With DFT-HSE06, we obtain for monoclinic TiSnF₈ (P2) a calculated band gap E_g of 6.3 eV.
With DFT-PBE, we obtain for orthorhombic Cs₃Ta₂Te₆ (Cmmm) a calculated band gap E_g of 0.0 eV.
With DFT-r2SCAN, we obtain for 211 MAX phase Cr₂AlC a calculated band gap E_g of 0.0 eV. Experiment gives Cr2AlC (P63/mmc) a band gap of 0 eV (a metal, no gap).
Calculations on orthorhombic YbSbO₄ (Cmmm) with DFT-HSE06 yield a calculated band gap E_g of 3.2 eV.
With r2SCAN+U, we obtain for monoclinic CoMnF₄ (P2/m) a calculated band gap E_g of 3.3 eV.
Calculations on monoclinic RbNi₄O₈ (C2/m) with r2SCAN+rVV10 yield a calculated band gap E_g of 0.0 eV.
Calculations on rhombohedral Sm₂Mg₃Cd (R3̄m) with DFT-r2SCAN (remark: 4f levels left out) yield a calculated band gap E_g of 0.0 eV.
With DFT-PBE, we obtain for tetragonal NaCoS₂ (I4̄2d) a calculated band gap E_g of 0.0 eV.